Computed values

PET-OMat-S+D3(BJ) (machine-learned potential) run on RbLiSnCl₆ in #149, -1.6% biaxial strain parallel to (0001) finished: softest optical mode frequency at q = 0 (negative if unstable) = 51.29 cm-1
LDA run on Be₄SeO₃ in #215 (remark: doubtful) finished: hole eff. mass (directional harmonic avg.) = 0.740 m_0
HSE run on TiNbAl₂ in #31 finished: compression modulus = 142 GPa
r2SCAN+SOC run on rhombohedral copper(I) ferrite finished: net spin moment = 1.25 μB per atom; vs experimental value: saturation moment per atom = 1.25 μB (delafossite, rhombohedral, powder, in a saturating field, 8 K, pulsed-field magnetization)